## Rh8V (space group No. 139), at a pressure of 9 GPa
PBEsol results
volume: 13 Å³/atom

## MgY2Ag (space group I-4m2)
PET-OMAD-S (machine-learned potential) results
volume: 25 Å³/atom

## Ag4Pt5 (space group No. 139)
EAM (force field) results
volume: 15 Å³/atom

## C4H7N3S2 (space group No. 14)
r2SCAN+D3(BJ) results
remark: doubtful: the cells may differ in a second way, such as a distortion that only some of them made, so their differences needn't come from the stated change
volume: 11 Å³/atom

## Sc3Ag2 (space group I4/mmm)
PET-OMat-S (machine-learned potential) results
volume: 21 Å³/atom

## Ru2Y3Zn4 (space group No. 12)
PBEsol results
volume: 19 Å³/atom

## Cd2Pb2SSe3 (space group No. 8)
PET-MAD-S 1.6+D3(BJ) (machine-learned potential) results
volume: 25 Å³/atom

## Gd2S3-type Y2O3 (space group Pnma)
PET-MAD-S 1.6 (machine-learned potential) results
volume: 13 Å³/atom
observed: Y2O3 (Ia-3): volume = 14.91 Å³/atom (diffraction)

## As4BiLa5 (space group No. 139), uniaxial [110] strain of -3%
revTPSS results
volume: 30 Å³/atom

## Cu4KS3 (space group No. 123), ε_biax = +1% in the (001) plane
r2SCAN results
volume: 17 Å³/atom

## Cl6W (space group No. 148)
vdW-DF-C09 results
volume: 23 Å³/atom
observed: volume = 25.50 Å³/atom (diffraction)

## Ge2NiPd (space group No. 99)
PBEsol results
volume: 14 Å³/atom

## Ir8Nb (space group No. 139)
GFN1-xTB (tight binding) results
volume: 15 Å³/atom

## MoNbO5 (space group No. 129)
PBEsol results
volume: 14 Å³/atom

## Zr2Ti2Fe2As3 (space group Imm2)
r2SCAN results
volume: 16 Å³/atom

## TiPtGe (space group P4/nmm)
r2SCAN results
volume: 19 Å³/atom